Simulation summary

compound	symmetry	system	theory	remark	result	observed
zinc-blende cadmium selenide	F-43m, #216	-	Stillinger-Weber (force field)	-	mean atomic volume 27.7 A^3/atom	CdSe (P63mc): volume 28.05 Å³/atom (diffraction)
RbLiSnBr5Cl	P1, #1	-	SevenNet-l3i5+D3(BJ) (machine-learned potential)	-	bulk modulus 12 GPa	-
Tl2RuCl2Br4	C2/m	(110) surface, 5.7 Å film	HSE06	doubtful: this k-mesh is coarse for a metal	electron affinity χ 5.52 eV	-
nickel germanide	-	(10-10) thin film, approx. thickness 10 Å, Pd instead of the outermost Ni	LDA	-	workfunction 4.83 eV	-